Formula	Space group	Theory	Remark	Result	measured
Cr2V2O7	P-1	r²SCAN+U	-	largest local moment 2.41 Bohr magnetons; saturation magnetization 0.85 T; energy change from FM to the most stable non-FM ordering 5 meV per magnetic atom	-
spinel CdY2Se4	-	HSE	-	calculated minimum direct energy gap 1.49 eV	-
LiTlSe2	P-3m1	r²SCAN	-	formation enthalpy -0.62 eV per atom	-
spinel CrFeZnO4	Imma	r²SCANh	-	net spin moment 0.29 μB/atom	-
monoclinic AlLi5S4	P21/m	r²SCANh	-	volume per atom 16.6 Å³/atom	-
Nb2WC3	P63/mcm	r²SCAN	-	net spin moment 0.00 μB/atom	-
orthorhombic PbC8Bi	Pmmm	r²SCAN+rVV10	-	volume per atom 15.6 Å³/atom	-
monoclinic TeSe3O8	Pm	r²SCAN	-	crystal density 4.55 g/cm^3; energy above the convex hull of competing phases 25 meV atom⁻¹; cohesive energy Ec 3.49 eV per atom	-
Li2S	P4/nmm	HSE	-	calculated band gap 4.48 eV	-
Pb2OF4	C2/c	HSE	-	calculated minimum direct energy gap 2.33 eV	-
rhombohedral Al2MnMgO6	R3	r²SCAN	-	crystal density 4.24 g/cm^3; energy above the convex hull of competing phases 26 meV atom⁻¹; cohesive energy Ec 5.77 eV per atom	-
VZn2	P6/mmm	GGA-PBE	-	net spin moment 0.00 μB/atom	-
tetragonal CrFe2O4	P-4m2	r²SCAN+U	the magnetic order is undecided	net spin moment 0.14 μB/atom	CrFe2O4 (spinel, Fd-3m): saturation moment per atom = 0.343 μB
BeP2O6	P6222	r²SCAN	-	volume per atom 23.4 Å³/atom	BeP2O6 (P21/c): volume = 11.51 Å³/atom (diffraction)
rhombohedral HfLu2BaO6	R3	HSE	-	formation enthalpy -3.48 eV per atom	-
Cs5MnO4	P-1	r²SCAN	-	largest local moment 2.98 Bohr magnetons; saturation magnetization 0.00 T; energy change from FM to the most stable non-FM ordering -44 meV per magnetic atom	-
hexagonal NiLiN	P-6m2	r²SCAN	-	cohesive energy Ec 3.75 eV per atom	-
orthorhombic IrPSe	Pmn21	r²SCAN	-	volume per atom 17.1 Å³/atom	-
rhombohedral Tl3SbSe3	R3m	r²SCAN+rVV10	-	calculated band gap 0.38 eV	-
trigonal Mo2Li2N3S	P3m1	r²SCAN+rVV10	-	crystal density 5.43 g/cm^3; energy above the convex hull of competing phases 106 meV atom⁻¹; cohesive energy Ec 4.92 eV per atom; DOS at EF 0.25 per eV per atom	-
Rb2HfF6	Fm-3m	r²SCAN	-	formation enthalpy -3.65 eV per atom	-
cubic RaIBr	F-43m	r²SCAN+rVV10	-	crystal density 5.30 g/cm^3; energy above the convex hull of competing phases 102 meV atom⁻¹; cohesive energy Ec 3.77 eV per atom	-
tetragonal FeTlF4	P4/mmm	r²SCAN+U	-	crystal density 5.80 g/cm^3; energy above the convex hull of competing phases 26 meV atom⁻¹	-
monoclinic Pt5Pd2Gd2	C2	r²SCAN	-	reaction energy for loss of gadolinium as a solid 3.44 eV per atom	-
Ca2N	R-3m	GGA-PBE	-	crystal density 2.17 g/cm^3; energy above the convex hull of competing phases -75 meV atom⁻¹; cohesive energy Ec 3.78 eV per atom; DOS at EF 0.30 per eV per atom	-
orthorhombic AgLuF4	Pnma	HSE	-	calculated minimum direct energy gap 4.26 eV; crystal density 7.66 g/cm^3; energy above the convex hull of competing phases -4 meV atom⁻¹	-
tetragonal MnNaS2	I-42d	r²SCAN	-	volume per atom 20.9 Å³/atom	-
tetragonal Ni4AgRbSe4	P4/mmm	r²SCAN+rVV10	-	crystal density 6.55 g/cm^3; energy above the convex hull of competing phases 141 meV atom⁻¹; cohesive energy Ec 3.78 eV per atom; DOS at EF 0.54 per eV per atom	-
Na2CaCuH5	I4/mcm	r²SCAN	-	volume per atom 11.3 Å³/atom	-
tetragonal Nb2MnO6	P42/mnm	r²SCAN+U	-	largest local moment 4.16 Bohr magnetons; saturation magnetization 0.00 T; energy change from FM to the most stable non-FM ordering -7 meV per magnetic atom	-
Na2OsTaO6	P21/c	r²SCAN	-	formation enthalpy -2.17 eV per atom	-
cubic PtPbTe	P213	r²SCAN	-	net spin moment 0.00 μB/atom	-